tetragonal Ru7Pt (P4/mmm) by OFR2 -> E_form 0.08 eV atom⁻¹
Cu2MnGeS4 (I-42m) by DFT (PBEsol) -> E_form -0.41 eV atom⁻¹
cubic Cu3SbS4 (P-43m) by hybrid DFT (HSE06) (remark: doubtful: it includes the strain energy of another functional's geometry) -> E_form -0.29 eV atom⁻¹ [observed: Cu3SbS4 (I-42m): formation enthalpy = -248 kJ/mol (powder, 298 K, EMF)]
orthorhombic YAuOS (Cmme) by DFT (PBEsol) -> E_form -2.01 eV atom⁻¹
tetragonal MnRuSe2 (P-4m2) by MS0 (remark: doubtful: it includes the strain energy of another functional's geometry) -> E_form -0.28 eV atom⁻¹
Mn5B2Si (I4/mcm) by DFT (PBEsol) -> E_form -0.45 eV atom⁻¹
tetragonal BaLa4Y4 (I4/mmm) by DFT (r2SCAN) -> E_form 0.10 eV atom⁻¹
tetragonal In4B2Sb3As3 (P-4m2) by PET-MAD-S 1.6 (machine-learned potential) -> E_form 0.08 eV atom⁻¹